When TiOF in P4/mmm is calculated with DFT (r2SCAN) (remark: the magnetic order is undecided), the magnetic moment is 0.00 μ_B/atom.
When Cu2ZnGeSe4 in I-4 is calculated with hybrid DFT (HSE06), the calculated energy band gap is 1.05 eV. Measurements on it find a band gap of 1.38 eV (powder, diffuse reflectance).
When NiCd in P4/mmm is calculated with DFT (r2SCAN), the theoretical density is 9.70 g/cc, the energy relative to the most stable decomposition products is 98 meV atom⁻¹, the cohesive energy of the solid is 2.78 eV atom⁻¹ and the total density of states (TDOS) at EF is 0.37 per eV per atom.
We ran DFT (r2SCAN) on the (010) surface of Cu6Sn5 in C2/c and found that its work function φ is 4.39 eV.
We ran Boltzmann equation in r2SCAN, with Mg's mass set to 139 on Mg3V2O8 in Cmce (temperature: 300, mass of: Mg, mass: 139.0) and found that its share of κ_lat due to interband phonon tunnelling at 300 K (r2SCAN, Boltzmann equation, mass substitution on one element) is 5.00 %, its four-phonon contribution to the total scattering rate of heat-carrying phonons at 300 K with one element's mass modified (BTE, r2SCAN) is 5.0 %, its mean free path above which phonons carry half of the heat at 300 K (Boltzmann transport equation, r²SCAN, altered mass for one element) is 88.2 nm, its κL along a at 300 K (BTE, r2SCAN, one element's mass modified) is 5.97 W m-1 K-1, its b-direction κph at 300 K from the Peierls–Boltzmann equation at the r²SCAN level, with one element assigned a different atomic mass is 5.39 W m-1 K-1 and its lattice thermal conductivity along the c axis at 300 K (BTE, r2SCAN, one element's mass modified) is 6.38 W m-1 K-1.
We ran HSE06, on the structure from r2SCAN on Ba3GaN3 in P63/m and found that its HSE06 electronic dielectric constant is 5.83.
We ran the Boltzmann equation for a metal (on r2SCAN's electron-phonon coupling, with PBEsol's spin-orbit correction) on Hf3AlO in Cmcm and found that its r2SCAN electron mean free path at 300 K, including any spin-orbit correction is 4.2 nm, its phonon contribution to the electrical resistivity at 300 K at the r2SCAN level, with any spin-orbit coupling (SOC) correction included is 45.59 micro-ohm cm, its r2SCAN square-wire resistivity ρ (w = 8 nm, T = 300 K, any SOC correction included) is 32.2 micro-ohm cm, its Drude transport lifetime τtr at T = 300 K is 8.6 fs, its resistivity anisotropy ρ_max/ρ_min (r2SCAN, with any spin-orbit correction) is 5.08 and its electrical resistivity due to phonon scattering at 300 K in the direction of highest conductivity (r²SCAN plus any spin-orbit coupling correction) is 24.85 micro-ohm cm.
We ran r2SCAN's bands fitted to HSE06's (with spin-orbit coupling) on SbSiTe3 in R-3 and found that its HSE06+SOC band gap of the bands used is 0.66 eV.